Within MACE-MPA-0 (machine-learned potential), neutral interstitial carbon (C(i)) in tetragonal lanthanum dicarbide (24-atom cell, C-rich) is found to have a ΔE_f of 1.15 eV.
Within optB86b-vdW, WSSe (R3m) is found to have an electron effective mass of 0.49 m₀.
the Co-Al compound CoAl6 (C2/m) was studied in MACE-MPA-0 (machine-learned potential), where its bulk modulus B equals 103 GPa.
Within PBE+D3(BJ), a sheet of Zr2SnPtS8 (C2/m) (2 layers) is found to have an energy of cleavage of 0.35 J/m².
Within LDA, the (001) surface of Al (Fm-3m) (6.0 Å film) is found to have an E_surf of 1.13 J/m². In the lab, Al (fcc, Fm-3m) shows a mean surface energy of 1.14 J/m².
ScGe2SbSe5 (P3m1) was studied in rev-vdW-DF2 (remark: doubtful), where its electron effective mass equals 0.58 m₀.
α-platinum dioxide (P-3m1) was studied in HSE06@PBE, where its computed smallest direct gap equals 3.437 eV.
A neutral O vacancy in CdHfO3 (R3c) (70-atom cell, from the pure elements) was studied in SevenNet-0 (machine-learned potential), where its ΔE_f equals 4.47 eV.
Within PW91, Ni substituting for Co (site 1 of 3) in Co5Pd2 (R-3m) (20% Ni) is found to have a near-Fermi-level density of states (DOS, window half-width ≈ 0.4 eV) of 1.211 states/eV per atom, a near-E_F spin polarization of -67.87 %, a total magnetic moment per cell of 8.246 Bohr magnetons and a largest local spin magnetic moment μ_spin of 1.801 Bohr magnetons.
The (110) surface of Heusler LiPd2Ge (Fm-3m) (10.6 Å film) was studied in WC, where its computed energy band gap equals 0.00 eV. Experimentally, bulk LiPd2Ge (Fm-3m) has a band gap of 0 eV (a metal, no gap).
Within PBEsol, a 2D slab of PdTa2S3TeSe2 (remark: doubtful) is found to have a vacuum work function of 5.41 eV.
Within PET-OMat-S (machine-learned potential), the (111) face of La-Sn compound La3Sn (Pm-3m) (5.8 Å film) is found to have an E_surf of 0.62 J/m².
The (110) face of CsCl-type potassium chloride (15.9 Å film) was studied in PET-OMAD-S (machine-learned potential), where its E_surf equals 0.20 J/m². Experimentally, KCl (Fm-3m) has a surface energy of 0.11 J/m² (298 K).
Within rev-vdW-DF2, a sheet of MgSn3O4 (Pmm2) (2 layers) is found to have an energy of cleavage of 0.34 J/m².
A slab cut parallel to the (0001) plane of Ta-Mo compound TaMo4 (about 14 Å thick ({111} on the underlying cubic axes), with W for the outermost Mo) was studied in r2SCAN, where its near-Fermi-level density of states (DOS, window half-width ≈ 0.2 eV) equals 0.636 states/eV per atom.
Within r2SCAN, cadmium-site aluminum (Al(Cd)) (site 2 of 4) in ordered Cd0.8Zn0.2S0.6Se0.4 (R3m) (8.33% Al) (remark: doubtful) is found to have a total magnetic moment per cell of 0.008 Bohr magnetons and a largest local spin magnetic moment μ_spin of 0.000 Bohr magnetons.
In substituting for Mg (site 2 of 3) in MgSnO2 (Pm) (1 in 6) was studied in optB86b-vdW, where its total magnetic moment per cell equals 0.935 Bohr magnetons and its largest local spin magnetic moment μ_spin equals 0.198 Bohr magnetons.
The (010) face of hafnium platinum germanide (HfPtGe2) (Pmn21) (11.7 Å film) was studied in LDA, where its vacuum work function equals 4.14 eV.
A neutral boron vacancy defect (Vac(B)) in lanthanum rhodium boride (LaRh3B2) (P6/mmm) (36-atom cell) was studied in r2SCAN, where its near-Fermi-level density of states (DOS, window half-width ≈ 0.4 eV) equals 0.430 states/eV per atom.
Within r2SCAN, γ-yttrium disilicate is found to have a shortest interatomic distance d_min of 1.624 Å.
The (010) face of magnesium iron fluoride (MgFeF4) (Cmmm) (3.4 Å film) was studied in PBEsol, where its vacuum work function equals 3.31 eV.
A neutral Ga vacancy in GaSc3O6 (R-3) (40-atom cell) was studied in r2SCAN+D3(BJ)-ATM, where its total magnetic moment per cell equals 3 Bohr magnetons and its largest local spin magnetic moment μ_spin equals 0.385 Bohr magnetons.
The (101) face of indium monotelluride (I4/mcm) (5.4 Å film) was studied in HSEsol, where its valence band maximum below the vacuum level equals 5.00 eV.
Within PBEsol, YGaAlN3 (P21) is found to have a Debye characteristic temperature from elastic data of 522.9 K.